Simulation summary

LaCu<sub>2</sub>Si<sub>2</sub> (I4/mmm, No. 139)
functional: PBEsol
ρ<sub>0</sub> × λ (∥ c): 13.22 10⁻¹⁶ Ω m²

Ti<sub>2</sub>VC<sub>3</sub> (I4/mmm, No. 139)
functional: PBEsol
formation enthalpy: -0.8 eV/atom

3R-CaGe<sub>2</sub> (R-3m, No. 166)
functional: SCAN
remark: doubtful: it includes the strain energy of another functional's geometry
formation enthalpy: -0.5 eV/atom

KNaTe (P4/nmm, No. 129)
functional: PBEsol
mass density: 3.069 g/cm3
avg. NN distance r<sub>NN</sub>: 3.244 Å
a-axis lattice constant: 4.984 Å
c lattice constant: 8.263 Å
mean distance between the sodium site and the 4 closest atoms: 3.118 Å

HfVB2 (P4/mmm)
functional: r2SCAN
electronic density of states near the Fermi level (within about 0.2 eV): 0.355 states/eV per atom
mean carrier speed at the Fermi energy: 6.643 10⁵ m/s
G<sub>VRH</sub>: 119.1 GPa
E<sub>VRH</sub>: 296.1 GPa
stiffness matrix element C11: 339.6 GPa
stiffness matrix element C12: 165.4 GPa

YScInN3 (P3m1)
functional: PBE+SOC
calculated energy band gap: 1.2 eV

AuIn<sub>2</sub> (Fm-3m, No. 225), -3% biaxial strain parallel to (001)
functional: PBEsol
electronic density of states near the Fermi level (within about 0.2 eV): 0.333 states/eV per atom
mean carrier speed at the Fermi energy: 11.44 10⁵ m/s
directionally averaged bare plasma frequency: 7.519 eV
Drude plasma frequency for light polarized in the basal plane: 7.371 eV
c-axis Drude plasma frequency: 7.806 eV
directionally averaged resistivity–mean free path product: 11.08 10⁻¹⁶ Ω m²

NiB (Cmcm, No. 63)
functional: WC
mean atomic volume: 8 Å³/atom
experimental value: volume = 8.02 Å³/atom (diffraction)